Computed values

compound & symmetry & functional & volume per atom [A^3/atom] & observed \\
\hline
ScTi2N2 & Immm & r2SCAN & 12 & - \\
SrCuScTe$_3$ & No. 63 & r2SCAN & 28 & - \\
Cu$_3$NiO$_6$ & No. 10 & r2SCAN & 9 & - \\
ZrNbN$_2$ & No. 166 & r2SCAN & 11 & - \\
stannite Cu$_2$CdSnS$_4$ & No. 121 & r2SCANh & 21 & - \\
Zr$_4$PdGa & No. 97 & r2SCAN & 20 & - \\
Y$_2$ZrN$_3$ & No. 12 & r2SCAN & 14 & - \\
FeCo$_2$Sn$_2$ & No. 51 & r2SCAN & 15 & - \\
Ga7AsSe20 & Cm & rev-vdW-DF2 & 25 & - \\
MgBeSn$_2$As$_4$ & No. 82 & r2SCAN & 25 & - \\
CsErZnSe$_3$ & No. 63 & r2SCAN & 30 & volume = 29.45 Å³/atom (153 K, diffraction) \\
AgCdAlTe$_3$ & No. 122 & r2SCAN+rVV10 & 32 & - \\
V2SnC MAX phase & P63/mmc & r2SCAN & 14 & - \\
TlAg$_4$Se$_3$ & No. 123 & r2SCAN & 24 & - \\
C40 TaSi$_2$ & No. 181 & r2SCAN & 14 & volume = 14.47 Å³/atom (diffraction) \\
HoNiSb2 & P4/nmm & r2SCAN & 22 & - \\
NaMgSb & No. 129 & r2SCAN+rVV10 & 27 & volume = 27.57 Å³/atom (diffraction) \\
Ti$_3$Ge$_2$ & No. 127 & r2SCAN & 16 & - \\
Zn$_{16}$Se$_{15}$Br & No. 8 & PBEsol & 23 & - \\
Ruddlesden-Popper Ba2PbO4 & I4/mmm & r2SCAN & 18 & volume = 17.53 Å³/atom (diffraction) \\
CaNb$_2$O$_4$ & No. 57 & r2SCAN+rVV10 & 12 & volume = 12.55 Å³/atom (diffraction) \\
BaAg & P63/mmc & r2SCAN+rVV10 & 41 & BaAg (Pnma): volume = 35.86 Å³/atom (diffraction) \\
α-OsP4 & P21/c & r2SCAN+rVV10 & 15 & - \\
Pb$_3$Nb$_4$O$_{13}$ & No. 160 & r2SCAN & 15 & - \\
CdZnSi$_2$P$_4$ & No. 82 & HSE06 & 20 & - \\
MgZnS$_2$ & No. 33 & HSE06 & 21 & - \\
Rh$_2$ZnSi & No. 225 & r2SCAN & 13 & - \\
K$_2$CeO$_3$ & No. 12 & r2SCAN & 18 & - \\
Sm$_3$Cu$_6$Sn$_5$ & No. 71 & r2SCAN & 20 & - \\
Th$_3$ScN & No. 221 & r2SCAN & 26 & - \\
CaSn2P2 & R-3m & vdW-DF3-opt2 & 24 & - \\
ZnIn$_2$GeN$_4$ & No. 7 & r2SCAN & 13 & - \\